Simulation summary

YCBr (space group C2/m)
functional: PBE+D3(BJ)
length of lattice vector a: 6.922 Å
lattice constant b: 3.741 Å
unit-cell parameter c: 9.887 Å
D_calc: 4.760 g cm⁻³
average distance from each atom to its closest neighbor: 2.172 Å
cell angle beta (conventional cell): 99.78 deg
measured: a = 6.953 Å (on the paper's own axes)

Ni₃IrSi₄ (space group Pm)
functional: DFT (PBEsol)
length of lattice vector a: 5.194 Å
lattice constant b: 3.345 Å
unit-cell parameter c: 5.746 Å

CdZn₂Se₃ (space group P3m1)
functional: DFT (PBE)
length of lattice vector a: 4.156 Å
unit-cell parameter c: 10.26 Å
D_calc: 5.193 g cm⁻³
average distance from each atom to its closest neighbor: 2.512 Å
minimum distance between any two atoms: 2.474 Å

α-tin(II) sulfide (space group Pnma)
functional: DFT (PBE)
length of lattice vector a: 11.47 Å
lattice constant b: 4.018 Å
unit-cell parameter c: 4.436 Å
D_calc: 4.898 g cm⁻³
average distance from each atom to its closest neighbor: 2.649 Å
minimum distance between any two atoms: 2.649 Å
measured: a = 11.201, b = 3.988, c = 4.332 Å (powder XRD, on the paper's own axes), density 5.16 g/cm³ (herzenbergite, measured specific gravity)

TiMoS₂Te₂ (space group P6̄m2), substitutional Br on the S site, sublattice concentration 1/8
functional: rev-vdW-DF2
length of lattice vector a: 3.361 Å
unit-cell parameter c: 13.52 Å
mean dopant-site bond length (CN = 3): 2.661 Å
relative variation of the volume per atom: 2.475 %

MnVN₂ (space group R3̄m)
functional: DFT (PBE)
length of lattice vector a: 2.893 Å
unit-cell parameter c: 14.46 Å
D_calc: 6.364 g cm⁻³
average distance from each atom to its closest neighbor: 2.058 Å
minimum distance between any two atoms: 2.056 Å

MoVS₄ (space group P6̄m2), substitutional W on the Mo site, sublattice concentration 1/4
functional: PBE+D3(BJ)
length of lattice vector a: 3.144 Å
unit-cell parameter c: 11.82 Å
mean dopant-site bond length (CN = 6): 2.398 Å
relative variation of the volume per atom: 0.080 %

Zr2CSn MAX phase (space group P63/mmc)
functional: DFT (PBEsol)
length of lattice vector a: 3.344 Å
unit-cell parameter c: 14.54 Å
D_calc: 7.386 g cm⁻³
average distance from each atom to its closest neighbor: 2.490 Å
minimum distance between any two atoms: 2.296 Å
measured: a = 3.358, c = 14.57 Å (211 MAX phase), density 7.16 g/cm³

HfSSe (space group P3m1), substitutional Te on the Se site (site 1 of 3), sublattice concentration 1/12
functional: PBE+D3(BJ)
length of lattice vector a: 3.669 Å
unit-cell parameter c: 17.88 Å
mean dopant-site bond length (CN = 3): 2.863 Å
relative variation of the volume per atom: 0.888 %

chalcopyrite lithium indium ditelluride
functional: r2SCAN meta-GGA
length of lattice vector a: 6.495 Å
unit-cell parameter c: 12.67 Å
measured: a = 6.418, c = 12.498 Å (chalcopyrite)

Zn₂CdS₃ (space group Cmc2₁)
functional: r2SCAN meta-GGA
length of lattice vector a: 11.77 Å
lattice constant b: 6.800 Å
unit-cell parameter c: 6.396 Å
D_calc: 4.403 g cm⁻³
average distance from each atom to its closest neighbor: 2.370 Å
minimum distance between any two atoms: 2.335 Å

PbFCl-type lanthanum oxide chloride, substitutional F on the Cl site, sublattice concentration 1/8
functional: DFT (PBE)
length of lattice vector a: 4.118 Å
unit-cell parameter c: 6.981 Å
mean dopant-site bond length (CN = 18): 3.471 Å
relative variation of the volume per atom: -0.651 %

BiSbSTe₂ (space group P1)
functional: PBE+D3(BJ)
length of lattice vector a: 4.188 Å
lattice constant b: 7.260 Å
unit-cell parameter c: 10.12 Å

TiGeSi (space group P2/c)
functional: DFT (PBE)
length of lattice vector a: 6.075 Å
lattice constant b: 4.935 Å
unit-cell parameter c: 6.071 Å
D_calc: 5.424 g cm⁻³
average distance from each atom to its closest neighbor: 2.569 Å
cell angle beta (conventional cell): 91.54 deg

calcium subnitride (space group R3̄m)
functional: r2SCAN meta-GGA
length of lattice vector a: 3.602 Å
unit-cell parameter c: 19.29 Å
D_calc: 2.164 g cm⁻³
average distance from each atom to its closest neighbor: 2.426 Å
minimum distance between any two atoms: 2.426 Å
measured: a = 3.62 Å

Sn₂GeSi (space group Pmm2), substitutional As on the Sn site (next to 2 Ge and 2 Sn), 6.25% As substitution
functional: DFT (PBEsol)
length of lattice vector a: 4.252 Å
lattice constant b: 4.261 Å
unit-cell parameter c: 6.050 Å
mean dopant-site bond length (CN = 4): 2.611 Å
relative variation of the volume per atom: -0.664 %

InGaSSe (space group P3m1), substitutional As on the S site (site 1 of 4), 8.33% As substitution
functional: PBE+D3(BJ)
length of lattice vector a: 3.841 Å
unit-cell parameter c: 31.89 Å
mean dopant-site bond length (CN = 3): 2.568 Å
relative variation of the volume per atom: 0.295 %

Cu₂ScAlO₄ (space group P3̄m1), substitutional N on the O site (next to 1 Cu), sublattice concentration 1/16
functional: DFT (PBEsol)
length of lattice vector a: 3.031 Å
unit-cell parameter c: 11.41 Å
mean distance between the dopant and the closest atom: 1.772 Å
relative variation of the volume per atom: 0.212 %

SnGeTe₂ (space group R3m), substitutional Sb on the Ge site (site 1 of 2), sublattice concentration 1/8
functional: DFT (PBEsol)
length of lattice vector a: 4.322 Å
unit-cell parameter c: 42.73 Å
mean dopant-site bond length (CN = 6): 3.072 Å
relative variation of the volume per atom: 0.511 %

Hg6Si2O7 (space group C2/m), Cd substituting for Hg (site 2 of 2), 8.33% Cd
functional: DFT (PBEsol)
length of lattice vector a: 11.90 Å
lattice constant b: 7.382 Å
unit-cell parameter c: 6.130 Å
mean distance between the dopant and the closest atom: 2.121 Å
relative variation of the volume per atom: -0.858 %

Sc₄InN₅ (space group R3̄m)
functional: r2SCAN meta-GGA
length of lattice vector a: 3.219 Å
unit-cell parameter c: 39.15 Å

stannite Cu2HgSiTe4 (space group I-42m)
functional: DFT (PBEsol)
length of lattice vector a: 6.119 Å
unit-cell parameter c: 11.74 Å
measured: a = 6.092, c = 11.831 Å (tetragonal)

InGaAlP₃ (space group P3m1)
functional: DFT (PBE)
length of lattice vector a: 3.998 Å
unit-cell parameter c: 9.802 Å

BiSbSeTe₂ (space group Cm)
functional: r2SCAN meta-GGA
length of lattice vector a: 21.14 Å
lattice constant b: 4.277 Å
unit-cell parameter c: 7.405 Å
D_calc: 6.648 g cm⁻³
average distance from each atom to its closest neighbor: 2.977 Å
cell angle beta (conventional cell): 97.07 deg

WRu2IrO8 (space group Cmmm)
functional: DFT (PBEsol)
length of lattice vector a: 6.431 Å
lattice constant b: 6.557 Å
unit-cell parameter c: 6.095 Å

LaSbTe (space group P4/nmm)
functional: DFT (PBEsol)
length of lattice vector a: 4.356 Å
unit-cell parameter c: 9.478 Å
D_calc: 7.169 g cm⁻³
average distance from each atom to its closest neighbor: 3.166 Å
minimum distance between any two atoms: 3.080 Å
measured: a = 4.44 Å

CaCeZr₂O₇ (space group Imma)
functional: DFT (PBE)
length of lattice vector a: 7.438 Å
lattice constant b: 7.593 Å
unit-cell parameter c: 10.62 Å

caesium tetrafluorobromate (space group C2/m), substitutional S on the Br site (site 2 of 2), sublattice concentration 1/4
functional: DFT (PBEsol)
length of lattice vector a: 8.871 Å
lattice constant b: 12.13 Å
unit-cell parameter c: 5.578 Å
mean dopant-site bond length (CN = 4): 1.788 Å
relative variation of the volume per atom: -1.010 %

GeSi7 (space group P3m1), Sn substituting for Ge, 1 in 4
functional: r2SCAN meta-GGA
length of lattice vector a: 3.877 Å
unit-cell parameter c: 12.73 Å
mean dopant-site bond length (CN = 4): 2.508 Å
relative variation of the volume per atom: 1.609 %

Al₂B₃N₅ (space group Cm), substitutional C on the N site (site 3 of 5), 6.67% C substitution
functional: rev-vdW-DF2
length of lattice vector a: 5.676 Å
lattice constant b: 2.689 Å
unit-cell parameter c: 11.65 Å
mean dopant-site bond length (CN = 3): 1.551 Å
relative variation of the volume per atom: 0.657 %

alpha-ditantalum carbide (space group P3̄m1), substitutional N on the C site, sublattice concentration 1/9
functional: r2SCAN meta-GGA
length of lattice vector a: 3.111 Å
unit-cell parameter c: 4.936 Å
mean dopant-site bond length (CN = 6): 2.194 Å
relative variation of the volume per atom: -0.359 %

Zr₂InC MAX phase, substitutional Cl on the C site, sublattice concentration 1/8
functional: DFT (PBEsol)
length of lattice vector a: 3.354 Å
unit-cell parameter c: 14.90 Å
mean dopant-site bond length (CN = 6): 2.446 Å
relative variation of the volume per atom: 1.200 %